DFT results

When a neutral Li self-interstitial in ilmenite-type lithium tantalate (40-atom cell) is calculated with DFT-PBE, the net spin moment of the cell is 0.999 μB and the largest spin moment on one atom is 0.206 μB. We ran bond-order (force field) on cadmium telluride (CdTe) and found that its volume is 34.1 Å³ per atom. In the lab, it shows a volume of 34.01 Å³/atom (diffraction). When a rhombohedral Cd$_{2}$SeTe(11-20) slab [R3m] (9.1 Å film) is calculated with HSE06@PBE, the ionization potential is 5.97 eV. We ran WC on monoclinic La$_{5}$YTa$_{2}$O$_{14}$ [C2/m] (remark: doubtful: it includes the strain energy of another functional's geometry) and found that its formation energy is -3.40 eV per atom. We ran DFT-PBE on a sheet of InGaSe2 [R3m] (1 layer) (remark: doubtful) and found that its electron affinity is 4.44 eV. We ran DFT (LDA) on cubic BAs [F-43m] and found that its volume is 13.3 Å³ per atom. In experiments on it, the volume is 13.63 Å³/atom (diffraction). When OsPtO4 [Cmmm] is calculated with DFT-PBE, the lowest optical phonon at the zone centre (negative if imaginary) is 23.81 cm⁻¹. When orthorhombic InAl$_{2}$P$_{2}$As [Imm2] is calculated with DFT-PBEsol (remark: doubtful), the mean electronic relative permittivity is 9.711. When a sheet of Al3In3Se4S2 is calculated with DFT-PBE (remark: doubtful), the electron affinity is 4.03 eV. When cubic potassium cadmium trichloride (KCdCl$_{3}$) [Pm-3m] is calculated with DFT-PBEsol, the lattice constant a is 5.158 Å. When a neutral missing S atom (site 3 of 6) in trigonal WMoS$_{3}$Se [P3m1] (36-atom cell, from the pure elements) is calculated with PBE+D3(BJ), the formation energy is 3.56 eV. When an orthorhombic HfSnO$_{4}$(100) slab [Cmmm] (10.1 Å film) is calculated with DFT-PBE, the electron affinity is 6.12 eV. We ran PET-MAD-S 1.6 (machine-learned potential) on InBP2 [R3m] (remark: without LO-TO splitting) and found that its highest zone-center phonon frequency is 718 cm⁻¹. When a sheet of Si2CO2 [I-4m2] (2 layers) is calculated with revPBE+D3(BJ), the cleavage energy is 0.53 J/m². When Si substituting for In in InS [P63/mmc] (1 in 16) is calculated with SevenNet-l3i5+D3(BJ) (machine-learned potential), the substitution energy is 0.42 eV. When the (110) surface of fluorite-type Al2Cu [Fm-3m] (10.1 Å film) is calculated with DFT-PBEsol, the mean distance to the nearest neighbour is 2.476 Å, the distance between the film's outermost nuclei is 8.132 Å and the shortest distance between two atoms is 2.469 Å. When neutral antisite Ti on the Si sublattice (site 2 of 6) in monoclinic HfZrTi$_{2}$Si$_{8}$ [Cm] (24-atom cell) is calculated with vdW-DF-cx, the density of states within about 0.4 eV of the Fermi level is 0.315 states/eV per atom. We ran PET-OMAD-S (machine-learned potential) on the (11-20) surface of Re3N [P-6m2] (7.0 Å film) and found that its surface energy is 3.70 J/m². We ran DFT-PBE on MgZnSe2 [R3m] and found that its lattice constant a is 4.144 Å, its lattice constant c is 20.36 Å, its density is 4.074 g/cm³, its mean distance to the nearest neighbour is 2.510 Å and its shortest distance between two atoms is 2.480 Å. When the (11-20) surface of In3PAs2 [P3m1] (4.3 Å film) is calculated with DFT-PBE (remark: doubtful: it includes the strain energy of another functional's geometry), the surface energy is 0.38 J/m². When the (10-11) surface of rhombohedral dibarium nitride (Ba$_{2}$N) [R-3m] (10.1 Å film) is calculated with AM05, the calculated band gap is 0.00 eV. In experiments on bulk Ba2N (R-3m), the band gap is 0 eV (metallic, no gap). When a monoclinic Al$_{2}$AsN(010) slab [Cm] (8.9 Å film) is calculated with DFT-PBEsol, the ionization potential is 4.47 eV. We ran PBE+D3(BJ) on a neutral missing Ti atom in beta-titanium trichloride [P6$_{3}$/mcm] (24-atom cell) (remark: doubtful: the average over energy may be far from the value at the Fermi level itself, and can even change the other way) and found that its density of states within about 0.4 eV of the Fermi level is 0.107 states/eV per atom. We ran DFT-PBE on a rhombohedral TaAl(10-10) slab [R-3m] (5.1 Å film) and found that its work function is 4.14 eV. We ran WC on an orthorhombic Nb$_{2}$AsP(010) slab [Imm2] (11.9 Å film) (remark: doubtful: it includes the strain energy of another functional's geometry) and found that its surface energy is 2.76 J/m². When a sheet of WSSe [P-3m1] (3 layers) is calculated with DFT (LDA), the calculated smallest direct gap is 1.234 eV. Experiment gives WSSe (alloy, P63/mmc) an optical gap of 1.77 eV (1 layer, micro-photoluminescence peak). When an orthorhombic TiW(100) slab [Cmmm] (7.8 Å film) is calculated with DFT-PBEsol, the density of states within about 0.2 eV of the Fermi level is 1.281 states/eV per atom. When a neutral Pt-on-Te antisite (next to 3 Mo) in PtMoTe4 [P-6m2] (24-atom cell) is calculated with rev-vdW-DF2, the mean outward shift of the defect site's first shell of neighbours is -0.086 Å and the largest shift of a host atom is 0.126 Å. When the (11-20) surface of La3YO6 [P3m1] (5.8 Å film) is calculated with r2SCANh, the calculated smallest direct gap is 3.667 eV. We ran rev-vdW-DF2 on a sheet of 2H-MoTe2 [P63/mmc] (3 layers) and found that its mean distance to the nearest neighbour is 2.730 Å, its height between the outermost atoms is 17.70 Å and its mean spacing of the layers is 7.036 Å. When neutral antisite Os on the As sublattice in filled skutterudite LaOs$_{4}$As$_{12}$ (34-atom cell, from the pure elements) is calculated with DFT-r2SCAN, the formation energy is 2.51 eV. When a cubic GdTl$_{3}$(111) slab [Pm-3m] (5.5 Å film) is calculated with DFT-PBE, the net magnetic moment is 1.76 μB per atom.